First-principles data

Cs$_2$CdTeI$_2$ (space group Imm2, orthorhombic); r2SCAN+rVV10; cell volume per atom: 51.1 Å³ per atom
CrCoB (space group Pnma, orthorhombic); DFT (PBE); cell volume per atom: 9.0 Å³ per atom
Zn(OH)$_2$ (space group P2$_1$, monoclinic), no spin; r2SCAN+rVV10; cell volume per atom: 8.4 Å³ per atom [experiment: Zn(OH)2 (P212121): volume = 10.69 Å³/atom (diffraction)]
LiMg2Os3 (space group R-3m); r2SCAN meta-GGA; cell volume per atom: 15.7 Å³ per atom
Ba$_2$PbHfO$_6$ (space group R32, rhombohedral); HSE06 hybrid DFT; cell volume per atom: 15.0 Å³ per atom
pyrochlore Lu$_2$Tc$_2$O$_7$; r2SCAN meta-GGA; cell volume per atom: 11.8 Å³ per atom
TiNi$_4$P$_2$ (space group P4$_2$/mnm, tetragonal); r2SCAN meta-GGA; cell volume per atom: 11.5 Å³ per atom
cristobalite-type BAsO4 (space group I-4); HSE06 hybrid DFT; cell volume per atom: 11.6 Å³ per atom [experiment: volume = 11.26 Å³/atom (diffraction)]
RhSi (space group P2$_1$/c, monoclinic); DFT (PBE); cell volume per atom: 13.4 Å³ per atom [experiment: volume = 13.04 Å³/atom (diffraction)]
delta-TiH$_2$; r2SCAN meta-GGA; cell volume per atom: 7.1 Å³ per atom [experiment: volume = 7.42 Å³/atom (diffraction)]
LiNb$_2$Te$_4$ (space group P$\bar{3}$m1, trigonal); r2SCAN+D4; cell volume per atom: 25.0 Å³ per atom
BaPtH6 (space group #166); r2SCAN+rVV10; cell volume per atom: 11.6 Å³ per atom
Ca$_2$CuAs$_2$ (space group P6$_3$/mmc, hexagonal); r2SCAN meta-GGA; cell volume per atom: 22.8 Å³ per atom
Bi$_2$MnGaO$_6$ (space group Pc, monoclinic); r2SCAN+U+rVV10; cell volume per atom: 12.8 Å³ per atom
CsRbAt$_2$ (space group P4/mmm, tetragonal); r2SCAN meta-GGA; cell volume per atom: 49.8 Å³ per atom
Lu2TaN3I2 (space group R3m); r2SCAN+rVV10; cell volume per atom: 19.6 Å³ per atom